First-principles data

Within r2SCAN, CaH₅LaPd (I4mm) is found to have a calculated bandgap energy of 0.00 eV.

Within HSE06, zinc gallate (Imma) is found to have a calculated bandgap energy of 3.37 eV.

Bi₂PbPo₂Te₂ (R3̄m) was studied in HSE06, where its calculated bandgap energy equals 0.60 eV.

TiSnO4 (Cmm2) was studied in HSE06, where its calculated bandgap energy equals 3.61 eV.

Within r2SCAN, BaIn₈ (P4/mmm) is found to have a calculated bandgap energy of 0.00 eV.

InRuTb₂ (Fm3̄m) was studied in r2SCAN (remark: 4f levels left out), where its calculated bandgap energy equals 0.00 eV.

Au₄O₅S (P4̄) was studied in HSE06, where its calculated bandgap energy equals 3.20 eV.

Within HSE06, AgCuI₂ (Pccm) is found to have a calculated bandgap energy of 2.51 eV.

GeLi (I4₁/a) was studied in HSE06, where its calculated bandgap energy equals 0.00 eV.

Mg₂P₂Se₆ (R3̄) was studied in HSE06, where its calculated bandgap energy equals 2.92 eV.

ThO2 (P-3m1) was studied in HSE06, where its calculated bandgap energy equals 5.74 eV. Experiment gives ThO2 (fluorite (cubic), Fm-3m) a band gap of 5.4 eV (single crystal, spectroscopic ellipsometry).

Within HSE06, Li2ZnGe (F-43m) is found to have a calculated bandgap energy of 0.35 eV.

Within HSE06, LiSCN (Pnma) is found to have a calculated bandgap energy of 4.57 eV.

NaOH·2H₂O (Cm) was studied in r²SCAN+rVV10, where its calculated bandgap energy equals 5.32 eV.

Within HSE06, Li2S (Pnma) is found to have a calculated bandgap energy of 4.94 eV.

CaN₂Sn₂ (P3̄m1) was studied in HSE06, where its calculated bandgap energy equals 1.62 eV.